Computed values

Compound & Space group & Case & experiment & Functional & Remark & Theoretical band gap [eV] \\
\hline
LaSiO$_{3}$ & P2$_{1}$/c, monoclinic & - & - & r2SCAN & - & 3.92 \\
Co32Si15B & Pm & - & - & r2SCAN & - & 0.00 \\
Cd3(CO3)2 & R-3c & - & - & HSE06 & - & 4.04 \\
ScYS$_{3}$ & R3c, rhombohedral & - & - & evGW0 & - & 3.81 \\
Ti$_{15}$NiLu$_{16}$O$_{56}$ & R$\bar{3}$m, rhombohedral & start: r²SCAN & - & GW (G₀W₀@r²SCAN) & - & 3.24 \\
SnCaSeS & R3m, rhombohedral & - & - & HSE06 with spin-orbit coupling & - & 1.56 \\
C$_{11}$O$_{20}$S$_{2}$ & Pc, monoclinic & - & - & HSE06 & - & 5.44 \\
Ga$_{8}$Cu$_{3}$Ir$_{3}$ & R$\bar{3}$m, rhombohedral & without spin polarization & - & r2SCAN & - & 0.00 \\
HoAlTeO6 & P312 & - & - & HSE06 & 4f levels left out & 5.49 \\
NbSc$_{11}$Bi$_{8}$Ca$_{12}$S$_{16}$ & P$\bar{3}$m1, trigonal & - & - & r²SCAN+rVV10 & - & 0.00 \\
Hf2Zr2MoC5 & C2/m & - & - & r2SCAN & - & 0.00 \\
SnAg$_{2}$Te$_{2}$Se & Cmc2$_{1}$, orthorhombic & - & - & r²SCAN+rVV10 & - & 0.15 \\
alpha-VO$_{5}$S & P4/n, tetragonal & - & - & r2SCAN & - & 1.36 \\
Ru$_{4}$Th$_{3}$Ac & P2$_{1}$/m, monoclinic & - & - & r2SCAN & - & 0.00 \\
CuPS$_{3}$ & P4$_{2}$/mnm, tetragonal & - & band gap = 2.2 eV (298 K, UV-vis diffuse reflectance) & HSE06 & - & 2.35 \\
BaSrC3 & Cm & - & - & r²SCAN+rVV10 & - & 0.60 \\
MgCd5Sn6As12 & C2 & - & - & HSE06 & - & 0.40 \\
BiSb$_{2}$O$_{6}$ & C2/c, monoclinic & - & - & HSE06 & - & 3.67 \\
BaSiO3 & R-3m & - & - & HSE06 & - & 5.32 \\
skutterudite CoAs$_{3}$ & Im$\bar{3}$, cubic & - & band gap = 0.25 eV (thermal gap, approximate) & HSE06 & - & 0.61 \\
Eu$_{2}$Si & Pnma, orthorhombic & - & - & r2SCAN & - & 0.00 \\
ReNi$_{2}$Te$_{6}$ & P$\bar{3}$1m, trigonal & - & - & LDA & - & 0.00 \\
ZnCN2 & P4122 & - & ZnCN2 (I-42d): band gap = 4.32 eV (indirect gap) & HSE06 & - & 3.53 \\
TaCuO$_{3}$ & Pnma, orthorhombic & - & TaCuO3 (R-3c): band gap = 2.23 eV (powder, diffuse reflectance) & HSE06 & - & 2.14 \\